Formula, Symmetry, Case, Theory, Remark, Result, experiment
PtIr₃GeSi₃, Pm, +1.6% [010] uniaxial strain, PBEsol, -, maximum distance from Si to its first-shell neighbors 2.859 Å; strain averaged over the two transverse directions -0.528 %, -
ordered Sc₀.₅Al₀.₅N, P3m1, -, r2SCAN, doubtful, direction-averaged hole mass m_h (harmonic mean) 7.598 m_e, -
NiMgZn₂, P4/mmm, -, PET-OMat-S (machine-learned potential), -, bulk modulus 83 GPa, -
B₄N₃P, Imm2, -, PBE+D3(BJ), -, a 2.671 Å; length of lattice vector b 13.17 Å; lattice parameter c 4.726 Å; calculated density 2.322 g/cm3; average nearest-neighbor distance 1.513 Å, -
trigonal tellurium, P3₂21, -, r2SCAN, -, polycrystalline shear modulus in the Voigt-Reuss-Hill approximation 11.92 GPa; modulus of elasticity (Hill average) 29.04 GPa; elastic stiffness constant C11 22.10 GPa; elastic stiffness constant C12 5.65 GPa; elastic stiffness constant C13 17.60 GPa, "shear modulus = 15.4 GPa, Young's modulus = 41.369 GPa, C11 = 33 GPa, C12 = 9 GPa (single crystal, 293 K, ultrasonic), C13 = 25.7 GPa (single crystal)"
barium titanate, Cmcm, P = 4 GPa, r2SCAN, -, mean atomic volume 13 A^3/atom, BaTiO3 (R3m) at ambient pressure: volume = 12.84 Å³/atom (diffraction)
VWN₂Se₂, P4/mmm, -, r2SCAN+rVV10, -, calculated band-gap energy 0.0 eV, -
γ-Nb₄N₃, -, +3% (100) biaxial strain, PBEsol, -, mean atomic volume 12 A^3/atom, -
BaCaRe₂H₁₈, P3̄m1, +2.4% [0001] uniaxial strain, PBE, -, m_e* 1.56 m_e, -
NbSi, Cmmm, -, PBEsol, -, N(E) within ~0.2 eV of E_F 0.516 states/eV per atom, -
LuOs2Si2, I4/mmm, +1.5% biaxial strain in the (100) plane, PBEsol, -, mean atomic volume 16 A^3/atom, -
HfZrTiSe₆, -, "2D slab, biaxially strained in plane by +2.4%", PBE, -, energy relative to the unstrained structure 9.544 meV/atom; avg. in-plane σ_2D (tension > 0) 1.701 N/m, -
ZrNbCN, P4/mmm, -, WC, -, N(E) within ~0.2 eV of E_F 0.359 states/eV per atom; Fermi velocity averaged over the Fermi surface 7.856 10⁵ m/s, -
Sr₂ZrRuO₆, P4/mmm, initial structure: P4mm, MACE-MPA-0 (machine-learned potential), -, mean atomic volume 14 A^3/atom, -
Ti₃Si₅C₈, P4̄, -, PET-OMAD-S (machine-learned potential), -, polycrystalline shear modulus in the Voigt-Reuss-Hill approximation 79.66 GPa; modulus of elasticity (Hill average) 209.7 GPa; elastic stiffness constant C11 276.3 GPa; elastic stiffness constant C12 144.3 GPa; elastic stiffness constant C13 151.4 GPa; elastic stiffness constant C33 266.8 GPa, -
MgCdW₂O₈, P2, +2.4% [001] uniaxial strain, r2SCAN, -, a 4.821 Å; length of lattice vector b 5.764 Å; lattice parameter c 5.152 Å; calculated density 7.338 g/cm3; average nearest-neighbor distance 1.902 Å; strain averaged over the two transverse directions -0.794 %, -